Simulation summary

Task: estimate the HSE06@PBE result for K3TaNb2O9 [Cmmm] (+1.6% biaxial strain in the (001) plane).
Answer: calculated bandgap energy 3.49 eV

Task: estimate the LDA result for an isolated sheet of Sb2SeTe2.
Answer: calculated bandgap energy 0.82 eV

Q: What does MS2 give for trigonal Ge2Ga2Se5 [No. 164]?
A: The calculated bandgap energy is 0.00 eV.

Task: estimate the revTPSS result for orthorhombic Al3TaTi2 [No. 47].
Answer: calculated bandgap energy 0.00 eV

Task: estimate the HSE06@PBE result for tetragonal Cs3KBrICl2 [No. 123] ([001], [100] shear strain component = +1.5%).
Answer: calculated bandgap energy 5.12 eV

Q: What does GGA-PBEsol give for an isolated sheet of ZnSn2O3?
A: The calculated bandgap energy is 2.27 eV.

Task: estimate the PW91 result for trigonal NbTaCN [No. 156] (-2.4% (0001) biaxial strain).
Answer: calculated bandgap energy 0.00 eV

Task: estimate the GGA-PBE result for K2NiF4-type MoSr2O4 (+2.4% uniaxial strain parallel to [110]).
Answer: calculated bandgap energy 0.00 eV
Measurements on unstrained MoSr2O4 (I4/mmm) find a band gap of 0 eV (a metal, no gap).

Q: What does LDA give for orthorhombic InCuPI [No. 24] (-1.5% (100) biaxial strain)?
A: The calculated bandgap energy is 0.15 eV.

Task: estimate the GGA-PBE result for tetragonal TiSnPb2O6 [No. 99] (-3% (001) biaxial strain).
Answer: calculated bandgap energy 1.85 eV

Q: What does HSE give for orthorhombic ordered In0.2Ga0.8As [No. 44]?
A: The calculated bandgap energy is 0.75 eV.
As measured, In0.2Ga0.8As (alloy, F-43m) has a band gap of 1.13 eV (film, 300 K, direct; epitaxial single crystal on (100) GaAs, n = 1e17-1e18 cm-3, electroreflectance).

Task: estimate the HSE result for orthorhombic VAlAg4O6 [No. 22].
Answer: calculated bandgap energy 1.15 eV

Task: estimate the LDA result for L12 Pt3Sn [Pm-3m] (at 6 GPa).
Answer: calculated bandgap energy 0.00 eV

Q: What does r2SCAN+rVV10 give for monoclinic Th2N2BrCl [No. 11]?
A: The calculated bandgap energy is 2.79 eV.

Task: estimate the WC result for hexagonal VZrN2 [No. 187] (external pressure of 7.5 GPa).
Answer: calculated bandgap energy 0.00 eV

Task: estimate the PBEsol0 result for ScTaCl8 [P2].
Answer: calculated bandgap energy 3.84 eV